Calculated properties

According to r2SCAN+rVV10, WNH3O3 (P1) has a magnetic moment of 0.00 Bohr magnetons per atom.
According to r2SCAN, barium metatitanate(110) surface (C222_1) has a specific surface energy of 0.83 J/m^2.
According to r2SCAN, Mn3B(110) surface (P4_2/n) has a vacuum work function of 3.86 eV.
According to r2SCAN, Bi2NiMn4 (I4/mcm) has a weighted surface energy of the Wulff shape of 0.65 J/m^2, a Wulff area fraction of the main facet family of 71 %, a flatness of the equilibrium crystal shape of 1, an elongation of the equilibrium crystal shape of 1.62, an equilibrium morphology sphericity of 0.83 and a formation energy at a particle size of 5 nm of 0.010 eV/atom.
According to r2SCAN, Co6Zr20As21 (P-3m1) (remark: the magnetic order is undecided) has a magnetic moment of 0.03 Bohr magnetons per atom.
According to r2SCAN, WYN3 (Ia-3) has a V/N of 13.4 Å³ per atom.
According to a hybrid's calculation of manganese's light (HSE06 ΔSCF on r2SCAN+U's structure, scaled to measurement), HfGa2Mg2Lu2GeO12 (Ibca) (ion: Mn2+) has a Mn²⁺ emission energy of 2.07 eV.
According to r2SCAN, interstitial H in Ni2ZnSi (Fm-3m) has a binding energy of a single interstitial H atom of -1.08 eV, a volume change on inserting one H atom of 11.3 Å3 and a change in total magnetization of the cell upon insertion of one H atom of 0.00 μB.
According to DD-r2SCANH with spin-orbit coupling, SiPSe (C2) has a calculated band gap of 2.95 eV.
According to r2SCAN, Ga6Ca5O14 (Cm) has a magnetic moment of 0.00 Bohr magnetons per atom.
According to r2SCAN, Ba3SiTe5 (I4/mcm) has a formation energy per atom of -1.42 eV/atom.
At the r2SCAN+rVV10 level, ZnCs2Te2 (Ibam) shows a density ρ of 4.65 g cm⁻³ and an atomization energy per atom of 2.73 eV/atom.